According to r²SCAN, rhombohedral SrCaBiTaO6 (space group #146) has a shear modulus of elasticity of 48 GPa and a modulus of elasticity in tension of 122 GPa.
At the r²SCAN+U level, the (010) facet of monoclinic aluminum vanadium oxide (Al3VO6) (space group #13) shows a specific surface energy of 1.9 J m-2.
At the r²SCAN level, rhombohedral NiPt3 intermetallic (space group #166) shows a density of 18.51 g cm⁻³, a ΔE vs. competing phases of 55 meV/atom, a cohesion energy of 5.47 eV atom⁻¹ and a DOS at E_F of 0.90 per eV per atom.
According to r²SCAN, the (211) facet of cubic V (vanadium) (space group #229) has a work function of 4.0 eV. As measured, V (bcc, Im-3m) has a work function of 4.09 eV (thermal work function).
According to r²SCAN, monoclinic strontium aluminum phosphide (Sr3Al2P4) (space group #15) has an enthalpy of formation of -1.2 eV atom⁻¹.
At the r²SCAN level, Ba4Zn3Al4Si16 (space group P-43n) shows a magnetic moment per atom of 0.0 μB/atom.
At the HSE06 level, monoclinic Sc7ZrV7O29(CO3) (space group #8) shows a ΔE vs. competing phases of 25 meV/atom.
According to r²SCAN+rVV10, tetragonal LiSc2Zr3Pt4AuPb2Sn3 (space group #119) has a calculated smallest direct gap of 0.77 eV.
At the r²SCAN level, MgHfZr4N6 (space group C2/m) shows a density of 7.69 g cm⁻³, a ΔE vs. competing phases of 22 meV/atom, a cohesion energy of 6.81 eV atom⁻¹ and a DOS at E_F of 0.22 per eV per atom.
According to r²SCAN+U, Ca7Mn8Si17O48 (space group P1) has a shear modulus of elasticity of 47 GPa and a modulus of elasticity in tension of 120 GPa.
According to r²SCAN, Zr2NiSi4SbTe (space group P4mm) has a calculated bandgap of 0.0 eV.
According to a Pourbaix diagram (r²SCAN, with tabulated energies of ions and oxides), trigonal Ni6ZnGa5 intermetallic (space group #164) (pH: 7) has a thermodynamic driving force for aqueous decomposition at pH 7 and a potential of 0 V of 0.37 eV atom⁻¹, a proportion of atoms other than O and H forming aqueous or gaseous species at 0 V and pH 7 of 0.00 % and a volume of O-bearing solid corrosion products normalized to the volume of material consumed (pH 7, 0 V) of 1.2.